First-principles data

LDA predicts that ordered AlP0.5As0.5 [#160] has a volume of 21.1 Å³ per atom. PBEsol predicts that the In2AlP3 (010) surface [#9] (18.2 Å film) has an electron affinity of 4.28 eV. PBE predicts that the neutral hydrogen interstitial (H(i)) in ZrWC [#156] (27-atom cell, from the pure elements) (remark: doubtful: it includes the strain energy of another functional's geometry) has a formation energy of -0.62 eV. HSE06 gives the CuIn2PS2 (100) surface [#119] (4.0 Å film) an ionization energy of 5.71 eV. LDA gives the ordered Ga0.8Al0.2P (11-20) surface [#160] (3.8 Å film) an ionization energy of 5.81 eV. PBEsol predicts that monoclinic cobalt monogermanide has a density of states within about 0.2 eV of the Fermi level of 0.551 states/eV per atom. r2SCAN0 predicts that Ag3AuHg4Te4I4 [Pm] (remark: doubtful: it includes the strain energy of another functional's geometry) has an energy of mixing from AgHgTeI and AuHgTeI in the Pmma structure of 11.01 meV/atom. vdW-DF2 gives the LaY (11-20) surface [#156] (7.4 Å film) (remark: doubtful: it includes the strain energy of another functional's geometry) a surface energy of 0.94 J/m². LDA gives a sheet of 2H-WS2 [P63/mmc] (1 layer) an electron affinity of 3.95 eV. When WS2 (R3m) is measured, the electron affinity is 3.62 eV (film, 1 layer, inverse photoemission with UPS). PBE predicts that neutral antisite tantalum on the tungsten sublattice (TaW) in TaWN2 [#44] (32-atom cell, from the pure elements) has a formation energy of -2.10 eV. PET-OMAD-S (machine-learned potential) predicts that lutetium replacing scandium (LuSc) in C15 ScIr2 [#227] (1 in 8) has a substitution energy of 0.20 eV. HSEsol predicts that a neutral Zn vacancy (site 2 of 2) in Zn2SnGeN4 [Pc] (32-atom cell) has a theoretical widest gap near the Fermi level of 0.873 eV, a theoretical gap between filled and empty levels of 0.221 eV, a net spin moment of the cell of 2 μB and a largest spin moment on one atom of 0.497 μB. HSEsol predicts that the (110) surface of RbKCl2 [P4/mmm] (6.3 Å film) has a theoretical band gap of 6.03 eV. PW91 gives RuMo3Si8 [#65] (remark: doubtful: it includes the strain energy of another functional's geometry) a formation energy of -0.15 eV per atom. PBEsol gives the (11-20) surface of Ga3P2As [P3m1] (7.8 Å film) an electron affinity of 4.18 eV. LDA+U gives Sn6MgZnO8 [#1] a volume of 16.4 Å³ per atom.